DFT results

| crystal | space group | system | method | result | observed |
|---|---|---|---|---|---|
| C8H10N2O6 | #1 | - | r²SCAN+D3(BJ) | cell parameter a 4.832 Å; lattice parameter b 5.325 Å; c 9.414 Å; volumetric mass density 1.643 g/cm3; average nearest-neighbor distance 1.101 Å; minimum first-shell distance around H 0.979 Å | a = 4.918, b = 5.49, c = 9.532 Å (293 K, X-ray diffraction, on the paper's own axes) |
| NaLaTa2O6 | #225 | - | DFT (PBEsol) | cell parameter a 7.984 Å; volumetric mass density 8.090 g/cm3; average nearest-neighbor distance 2.161 Å | - |
| Ga3BNAs3 | Cm | - | DFT (r2SCAN) | cell parameter a 12.05 Å; lattice parameter b 3.688 Å; c 6.430 Å; volumetric mass density 5.402 g/cm3; average nearest-neighbor distance 2.043 Å; conventional unit-cell parameter β 99.32 ° | - |
| TaMoN2 | #25 | Pmm2 order with 17% unlike pairs | DFT (r2SCAN) | cell parameter a 2.864 Å; lattice parameter b 2.897 Å; c 15.08 Å; volumetric mass density 12.14 g/cm3; average nearest-neighbor distance 2.191 Å | - |
| Fe2Cu4Al5In3 | #5 | - | DFT (PBEsol) | cell parameter a 5.945 Å; lattice parameter b 12.09 Å; c 5.923 Å; volumetric mass density 6.597 g/cm3; average nearest-neighbor distance 2.501 Å; conventional unit-cell parameter β 90.81 ° | - |
| Ti4InPbN2 | #187 | - | DFT (r2SCAN) | cell parameter a 3.168 Å; c 13.69 Å; volumetric mass density 7.555 g/cm3; average nearest-neighbor distance 2.328 Å; minimum first-shell distance around N 2.102 Å; distance from N to its farthest first-shell neighbor 2.104 Å | - |
| AgCu2In5 | Cm | -2.4% biaxial strain in the (001) plane | DFT (r2SCAN) | cell parameter a 9.169 Å; lattice parameter b 3.086 Å; c 11.82 Å; volumetric mass density 8.174 g/cm3; average nearest-neighbor distance 2.800 Å; minimum first-shell distance around Ag 2.831 Å | - |
| Ta2CoIrGe2 | #26 | -1.2% biaxial strain in the (100) plane | DFT (r2SCAN) | cell parameter a 3.840 Å; lattice parameter b 7.189 Å; c 6.305 Å; volumetric mass density 14.47 g/cm3; average nearest-neighbor distance 2.456 Å; minimum first-shell distance around Ta 2.600 Å | - |
| AuCu3-type YPt3 | - | - | DFT (r2SCAN) | cell parameter a 4.099 Å; volumetric mass density 16.26 g/cm3; average nearest-neighbor distance 2.898 Å | a = 4.069 Å (diffraction) |
| CaZnGe | P63/mmc | - | DFT (r2SCAN) | cell parameter a 4.258 Å; c 8.260 Å; volumetric mass density 4.561 g/cm3; average nearest-neighbor distance 2.709 Å | - |
| HgCoC4N4Se4 | #82 | - | hybrid DFT (HSE06) | cell parameter a 11.34 Å; c 5.370 Å; volumetric mass density 3.268 g/cm3; average nearest-neighbor distance 1.507 Å; minimum first-shell distance around C 1.158 Å; distance from C to its farthest first-shell neighbor 1.158 Å | a = 11.281, c = 4.621 Å (213 K, diffraction) |
| Zr4NbN4 | #87 | - | DFT (r2SCAN) | cell parameter a 7.114 Å; c 4.629 Å; volumetric mass density 7.284 g/cm3; average nearest-neighbor distance 2.224 Å | - |
| BeAg2SnSe4 | I-42m | -1% biaxial strain in the (001) plane | DFT (r2SCAN) | cell parameter a 5.499 Å; c 12.83 Å; volumetric mass density 5.644 g/cm3; average nearest-neighbor distance 2.394 Å; minimum first-shell distance around Sn 2.568 Å; distance from Sn to its farthest first-shell neighbor 2.568 Å | - |
| Mg2Zn3S2Se3 | #44 | +2% biaxial strain in the (010) plane | hybrid DFT (HSE06) | cell parameter a 4.090 Å; lattice parameter b 3.962 Å; c 29.11 Å; volumetric mass density 3.842 g/cm3; average nearest-neighbor distance 2.463 Å; minimum first-shell distance around Mg 2.465 Å | - |
| PbBi2S4 | #166 | - | r²SCAN+rVV10 | cell parameter a 4.064 Å; c 38.42 Å; volumetric mass density 6.830 g/cm3; average nearest-neighbor distance 2.823 Å | PbBi2S4 (galenabismuthite, Pnma): density 7.04 g/cm³ (298 K, specific gravity) |
| Mo3S4Se2 | #8 | - | HSE06+D3 | cell parameter a 15.65 Å; lattice parameter b 3.178 Å; c 7.316 Å; volumetric mass density 5.738 g/cm3; average nearest-neighbor distance 2.408 Å; conventional unit-cell parameter β 114.0 ° | - |
| BBr3 | #176 | at 8 GPa | HSE06+D3 | cell parameter a 5.843 Å; c 5.899 Å; volumetric mass density 4.771 g/cm3; average nearest-neighbor distance 1.871 Å; average first-shell bond length around the Br site 1.871 Å | BBr3 (hexagonal, P63/m) at ambient pressure: density 3.41 g/cm³ (calculated from unit cell) |
| SnGe5S6 | #10 | - | DFT (r2SCAN) | cell parameter a 6.707 Å; lattice parameter b 3.861 Å; c 9.465 Å; volumetric mass density 4.568 g/cm3; average nearest-neighbor distance 2.671 Å; conventional unit-cell parameter β 90.10 ° | - |
| TaRuCoGa | #216 | +2% biaxial strain in the (111) plane | DFT (PBEsol) | cell parameter a 6.075 Å; volumetric mass density 12.17 g/cm3; average nearest-neighbor distance 2.559 Å; minimum first-shell distance around Co 2.543 Å; distance from Co to its farthest first-shell neighbor 2.659 Å; lattice strain perpendicular to the (111) planes -1.532 % | - |
| Te2Se | #186 | started as P63mc | r²SCAN+D3(BJ) | cell parameter a 4.072 Å; c 12.67 Å; volumetric mass density 6.100 g/cm3; average nearest-neighbor distance 2.901 Å; d_min(Te–any atom) 2.848 Å | - |
| YAlO2S | #99 | -1.2% biaxial strain in the (001) plane | hybrid DFT (HSE06) | cell parameter a 3.599 Å; c 5.509 Å; volumetric mass density 4.188 g/cm3; average nearest-neighbor distance 2.035 Å; minimum first-shell distance around Al 1.878 Å; distance from Al to its farthest first-shell neighbor 1.878 Å | - |
| In3GaP2As2 | #35 | - | hybrid DFT (HSE06) | cell parameter a 8.318 Å; lattice parameter b 8.346 Å; c 5.896 Å; volumetric mass density 5.079 g/cm3; average nearest-neighbor distance 2.486 Å | - |
| PtNi6Au | P4/mmm | -0.75% biaxial strain in the (001) plane | DFT (PBEsol) | cell parameter a 3.593 Å; c 7.299 Å; volumetric mass density 13.11 g/cm3; average nearest-neighbor distance 2.535 Å; minimum first-shell distance around Ni 2.533 Å; distance from Ni to its farthest first-shell neighbor 2.589 Å | - |
| BaAl2HfO6 | #121 | - | DFT (r2SCAN) | cell parameter a 5.313 Å; c 7.564 Å; volumetric mass density 7.246 g/cm3; average nearest-neighbor distance 2.013 Å | - |